First-principles data

crystal  symmetry  theory  mean atomic volume [Å^3/atom]  experimental value
MnZnTl₂F₆  #225  r²SCAN+U  15  -
lanthanum magnesium pentaborate (LaMgB₅O₁₀)  #14  r²SCAN  9  volume = 9.40 Å³/atom (diffraction)